{"compound": "Nd₃SbTe₂", "space_group": "Immm, No. 71", "method": "r²SCAN", "remark": "4f moments left out", "magnetic moment [μ_B/atom]": 0.00}
{"compound": "(010) CrB-type niobium monoboride surface", "lab value": "NbB (Cmcm): work function = 3.58 eV (extrapolated to 0 K from linear high-temperature dependence)", "method": "r2SCAN+rVV10", "electron work function [eV]": 4.06}
{"compound": "Ba3Y4O9", "space_group": "R32", "lab value": "Ba3Y4O9 (R3): band gap = 5.59 eV (powder, diffuse reflectance)", "method": "r²SCAN", "calculated band gap Eg [eV]": 3.88}
{"compound": "Tl8HfTi7W8O40F8", "space_group": "Cm", "system": "(11-1) surface", "method": "r²SCAN", "E_surf [J/m^2]": 0.61}